We ran r²SCAN+rVV10 on Al4NiPt3 [#146] (remark: doubtful: it includes the strain energy of another functional's geometry) and found that its formation energy from the elements is -0.99 eV/atom.

When MnNbB [#69] is calculated with DFT (PBEsol), the formation energy from the elements is -0.26 eV/atom.

We ran DFT (r2SCAN) on NiPtFe2 [#65] (remark: doubtful: it includes the strain energy of another functional's geometry) and found that its formation energy from the elements is -0.20 eV/atom.

When ordered Sn0.25Ge0.25Si0.5O2 [#44] is calculated with DFT (PBE), the formation energy from the elements is -1.91 eV/atom.

We ran DFT-LDA on NiGe2 [#64] (remark: doubtful: it includes the strain energy of another functional's geometry) and found that its formation energy from the elements is -0.24 eV/atom.

We ran DFT (PBEsol) on BaCaZr2O6 [P4/mmm] (remark: doubtful: it includes the strain energy of another functional's geometry) and found that its formation energy from the elements is -3.30 eV/atom.

We ran DFT (r2SCAN) on Ga7AsSb6 [#160] and found that its formation energy from the elements is -0.25 eV/atom.

When ordered Ta0.5Nb0.5N [#44] is calculated with PET-OMAD-S (machine-learned potential), the formation energy from the elements is -1.30 eV/atom.

We ran DFT-LDA on PbSnSe2 [R-3m] (remark: doubtful: it includes the strain energy of another functional's geometry) and found that its formation energy from the elements is -0.44 eV/atom.

We ran PW91 on Zn2CdS2Te [#156] (remark: doubtful: it includes the strain energy of another functional's geometry) and found that its formation energy from the elements is -0.56 eV/atom.

We ran DFT (PBEsol) on cubic ZrBaO3 [#221] (relaxed from Pm-3m) and found that its formation energy from the elements is -3.40 eV/atom. As measured, it has a formation enthalpy of -1779 kJ/mol (cubic perovskite, powder, 298.15 K, bomb calorimetry).

We ran DFT (PBEsol) on ordered V5Sn1.5Si1.5 [#189] and found that its formation energy from the elements is -0.19 eV/atom.

When InPdCuAg [#216] is calculated with DFT (PBEsol), the formation energy from the elements is -0.18 eV/atom.

When WAg [Pm-3m] is calculated with LDA+SOC (remark: doubtful: it includes the strain energy of another functional's geometry), the formation energy from the elements is 1.12 eV/atom.

When NiRuGe2 [#26] is calculated with vdW-DF-cx (remark: doubtful: it includes the strain energy of another functional's geometry), the formation energy from the elements is -0.24 eV/atom.

When LiAgTe [P4/nmm] is calculated with MACE-MPA-0 (machine-learned potential), the formation energy from the elements is -0.49 eV/atom.

We ran r²SCAN+rVV10 on Mo2S3Se [Pmm2] (remark: doubtful: it includes the strain energy of another functional's geometry) and found that its formation energy from the elements is -0.97 eV/atom.

When PtSnSe4 [#164] is calculated with DFT (PBEsol) (remark: doubtful: it includes the strain energy of another functional's geometry), the formation energy from the elements is -0.34 eV/atom.

We ran vdW-DF2 on ordered Mg0.25Zn0.75Se [#8] and found that its formation energy from the elements is -0.96 eV/atom.

When NbLuO4 [#141] is calculated with DFT (PBEsol), the formation energy from the elements is -3.12 eV/atom.

We ran MACE-MPA-0 (machine-learned potential) on ordered Sn0.5Ge2.5C [#156] (remark: doubtful: it includes the strain energy of another functional's geometry) and found that its formation energy from the elements is 0.45 eV/atom.

We ran DFT-LDA on TiScO3 [R3c] and found that its formation energy from the elements is -3.60 eV/atom.

We ran DFT-LDA on ZnFeTe2 [#160] (remark: not the ground state) and found that its formation energy from the elements is 0.07 eV/atom.

We ran DFT-LDA on Pd2GeIn [C222] (remark: doubtful: it includes the strain energy of another functional's geometry) and found that its formation energy from the elements is -0.24 eV/atom.

We ran PBE+D3(BJ) on Sn2CGe [#115] and found that its formation energy from the elements is 0.70 eV/atom.

We ran PET-OMat-S+D3(BJ) (machine-learned potential) on Mg3Sb2 [#164] and found that its formation energy from the elements is -0.34 eV/atom. As measured, it has a formation enthalpy of -300.1 kJ/mol.

When WPb2TeO8 [#82] is calculated with DFT (PBE) (remark: doubtful: it includes the strain energy of another functional's geometry), the formation energy from the elements is -1.48 eV/atom.

When NbTiSi2 [#225] is calculated with optB88-vdW, the formation energy from the elements is -0.15 eV/atom.

We ran r²SCAN+rVV10 on InScYN3 [#44] and found that its formation energy from the elements is -1.43 eV/atom.

We ran DFT (PBEsol) on CaSrK5P3 [#119] (remark: doubtful: it includes the strain energy of another functional's geometry) and found that its formation energy from the elements is -0.50 eV/atom.

When PbRu2Si [#4] is calculated with DFT (PBEsol), the formation energy from the elements is 0.06 eV/atom.

We ran PET-MAD-S 1.6 (machine-learned potential) on TiWC2 [#25] and found that its formation energy from the elements is -0.36 eV/atom.